Calculated properties

Crystal & Symmetry & Case & Theory & Remark & Result & experiment \\
\hline
tetragonal TaNbCo4Al6 intermetallic & No. 139 & - & MACE-MPA-0 (machine-learned potential) & - & Voigt–Reuss–Hill shear modulus 95.73 GPa; Young's modulus (Voigt–Reuss–Hill average) 245.5 GPa; maximum phonon frequency at Γ (simulation cell) 367.0 cm⁻¹; NbCo2Al3–TaCo2Al3 mixing energy (P4/mmm endmembers as reference) 0.141 meV per atom; Hill-averaged Poisson ratio 0.282; polycrystalline P-wave velocity 6.693 km/s & - \\
hexagonal Sr3GaPO3 & No. 194 & - & DFT (PBEsol) & - & average electron effective mass 0.19 m₀ & - \\
hexagonal ZrO & - & - & PET-OMat-S (machine-learned potential) & - & min. optical phonon freq. at Γ (imag. as negative) 191.7 cm⁻¹ & - \\
NbCu3 & Pm-3m & - & HSE06 hybrid DFT & - & density of electronic states g(E) within roughly 0.2 eV on either side of the Fermi level 0.906 states/eV per atom; average electron speed at the Fermi level 2.743 10⁵ m/s; stiffness matrix element C11 121.7 GPa; stiffness matrix element C12 152.8 GPa; stiffness matrix element C44 48.54 GPa & - \\
orthorhombic YScN2 (yttrium scandium nitride) & No. 59 & - & r2SCANh & - & calculated direct band gap 1.058 eV & - \\
orthorhombic Cd2HgS2Te & No. 44 & -1.5% biaxial strain in the (010) plane & Stillinger-Weber (force field) & without LO-TO splitting & highest optical phonon frequency at Γ 369 cm⁻¹ & - \\
trigonal Pb3Sn3S4Se2 & No. 156 & - & DFT-LDA & - & incompressibility 61 GPa & - \\
triclinic Ge4S5O3 & No. 1 & - & WC & - & E_form -0.7 eV/atom & - \\
monoclinic LuInO3 (lutetium indium oxide) & No. 11 & on the lattice of LuYO3 & WC & - & calculated direct band gap 1.444 eV & - \\
cubic Mo6PtRh intermetallic & No. 200 & - & DFT (PBEsol) & - & atomic volume 15 Å^3/atom & - \\
monoclinic Ba3Sr3Te2Se4 & No. 5 & - & DFT (PBEsol) & doubtful & average electron effective mass 0.38 m₀ & - \\
V4MoAl & P4/mmm & - & DFT (PBEsol) & - & density of electronic states g(E) within roughly 0.4 eV on either side of the Fermi level 0.961 states/eV per atom & - \\
tetragonal Ag3Sc2Au2Zn intermetallic & No. 115 & - & DFT (PBEsol) & - & atomic volume 17 Å^3/atom & - \\
tetragonal GaAl2N3 (gallium aluminum nitride) & No. 119 & at 3 GPa & DFT-LDA & - & atomic volume 11 Å^3/atom & - \\
rhombohedral AgScO2 (silver scandium oxide) & No. 166 & - & AM05+U & - & density of electronic states g(E) within roughly 0.2 eV on either side of the Fermi level 0.921 states/eV per atom; average electron speed at the Fermi level 1.825 10⁵ m/s & - \\
CuCd2GaSe4 & I-4 & -1.2% biaxial strain in the (110) plane & HSE06 hybrid DFT & - & calculated direct band gap 1.226 eV; E_strain 2.215 meV per atom; ⟨σ∥⟩ (tension positive) -1.171 GPa & - \\
monoclinic Na2N2Cl & No. 12 & - & HSE12s & - & calculated bandgap 0.0 eV & - \\
cubic Y2AuAg intermetallic & No. 225 & - & r2SCAN meta-GGA & - & atomic volume 23 Å^3/atom & - \\
LaPdGa2Si & Imm2 & - & PET-OMat-S (machine-learned potential) & - & incompressibility 91 GPa & - \\
solid hydrogen peroxide (HO) & No. 92 & at 6 GPa & vdW-DF-cx & - & min. optical phonon freq. at Γ (imag. as negative) 135.7 cm⁻¹ & - \\
3R-WS2 & R3m & -0.5% uniaxial strain along [11-20] & GFN1-xTB (tight binding) & doubtful: it relaxed to a cell whose proportions differ from the given one's by over 8% & atomic volume 17 Å^3/atom & unstrained WS2 (R3m): volume 17.74 Å³/atom (diffraction) \\
orthorhombic Sc2SiAl & No. 51 & - & DFT (PBEsol) & without LO-TO splitting & highest optical phonon frequency at Γ 342 cm⁻¹ & - \\
rhombohedral ordered GaAs0.2Sb0.8 & No. 160 & - & r2SCAN+SOC & - & E_form -0.3 eV/atom & - \\
tetragonal LaCuAuGe2 (lanthanum copper gold germanide) & No. 119 & - & PET-OMat-S (machine-learned potential) & - & E_form -0.6 eV/atom & - \\